* ordered Pb$_2$Hf$_{0.5}$Ti$_{0.5}$O$_4$ (P$\bar{4}$b2): HSE06 computed min. direct gap 3.08 eV, computed SOC-corrected band gap 2.89 eV, mass density 8.16 g/cm³, ΔE vs. competing phases 11 meV atom⁻¹
* Cr$_4$MgCu$_2$S$_8$ (R$\bar{3}$m): HSE06 computed band gap 0.98 eV
* GaKSe$_2$ (I$\bar{4}$m2): an independent-particle absorption spectrum (r2SCAN, shifted to HSE06's gap) computed energy of the absorption threshold above the fundamental gap 0.39 eV, birefringence (λ = 589 nm) 0.009, refractive index at a wavelength of 589 nm 2.47
* GaYPr$_8$ (P4/mmm): PBEsol (remark: 4f moments left out) magnetization M 0.00 μ_B/atom
* SnCu$_5$Th(102) (Pnma): r2SCAN+rVV10 specific surface energy 1.78 J m⁻²
* sodium metaantimonite (Pca2$_1$), gap: G0W0: the Bethe-Salpeter equation (on r2SCAN's bands) E$_b$^BSE (lowest singlet exciton) 0.828 eV, energy of the first bright exciton relative to the lowest singlet exciton 0.000 meV, energy difference ΔE between the first non-dark singlet state and the lowest singlet state 0.000 meV, total oscillator strength density of the lowest-lying bright exciton 2.34 per nm³, f$_{osc}$ (first bright exciton, optimal polarization) 7.0 per nm³, ΔE$_{ST}$ 467.7 meV
* rock-salt BaO (Fm-3m): r2SCAN with independent particles and HSE06's gap Abbe number 26.2, difference in optical absorption threshold between polarizations 0.00 eV, ion-clamped dielectric constant within the independent-particle approximation (IPA) 3.69, photovoltaic efficiency limit for an absorber thickness of 500 nm 1.0 %, α at λ = 589 nm 0.00 per μm; vs observed: electronic permittivity 3.83
* Ga$_3$Zr$_3$Hf$_2$ (P6$_3$/mcm): PBEsol G 62 GPa, Young's modulus 159 GPa
* TiGeO$_4$ (Cmmm): GLLB-SC computed ΔE$_g$ (smallest vertical gap minus band gap, GLLB-SC) 0.00 eV
* HgTe4 (P3121): r2SCAN+rVV10 formation energy -0.06 eV atom⁻¹
* AlBa$_2$KTe$_4$ (Pnma): r2SCAN+rVV10 mass density 4.75 g/cm³, ΔE vs. competing phases 49 meV atom⁻¹, cohesive energy 3.88 eV atom⁻¹
* TlCs$_2$P$_7$ (Cm): r2SCAN+rVV10 K$_0$ 16 GPa
* HgPbSe$_2$(11$\bar{2}$0) (P3m1): r2SCAN+rVV10 ionization energy 5.27 eV
* TlLaSe2 (Fd-3m): HSE06 computed min. direct gap 2.46 eV
* Sc$_3$Se$_4$ (R$\bar{3}$m), spin-orbit: if heavy: r2SCAN r2SCAN resistivity of a square wire of width 8 nm at 300 K, including any spin-orbit correction 100.9 μΩ cm
* D03 W$_3$Ta, spin-orbit: if heavy: Ziman's formula (on r2SCAN's electron-phonon coupling, with PBEsol's spin-orbit correction) relative increase in electron-phonon resistivity with temperature at 300 K in r²SCAN (spin-orbit correction included, if any) 0.369 % per K